Calculated properties

Crystal  Space group  System  Functional  Theoretical E_g [eV]  expt.
Co3Fe  Cmmm  ε_biax = +2.4% in the (001) plane  DFT-PBEsol  0.00  -
AlLuSc2O6  R3  lattice fixed to that of Sc2LaAlO6  DFT-PBE  4.29  -
GaInPSb  P3m1  under 1.5 GPa pressure  HSE06+D3(BJ)  0.77  -
scandium tantalate (ScTaO4)  Cmmm  -  GW (G0W0@PBE)  4.01  -
ordered GaP0.5As0.5  R3m  lattice fixed to that of In2PAs  HSE03  0.00  unstrained GaP0.5As0.5 (alloy, F-43m): band gap 2.0 eV (300 K)
cubic barium zirconate  -  -  PBE0@PBE  5.69  band gap 4.8 eV (cubic perovskite, powder, UV-visible spectroscopy)
lead iodide (PbI2)  -  atomically thin sheet, under an in-plane biaxial strain of +1%  PBE0@PBE  3.90  -
barium disulfide (BaS2)  C2/c  sheared by +2.25% between the [100] and [010] axes  DFT-HSE06  2.50  BaS2 (C2/c): band gap 2.72 eV (nanostructure, diffuse reflectance)
AlLuLa2O6  C2/m  +1.6% strain applied along the [001] axis  DFT-PBE  3.71  -
Nb5ZrC6  C2/m  -  PW91  0.00  -
ferroelectric sodium nitrite  -  -  HSE06@PBE  4.42  optical gap 3.14 eV (293 K)
Bi2S3  R-3m  +1.5% biaxial strain in the (0001) plane, other dimensions held  PBEsol0  1.93  unstrained Bi2S3 (orthorhombic, Pnma): band gap 1.3 eV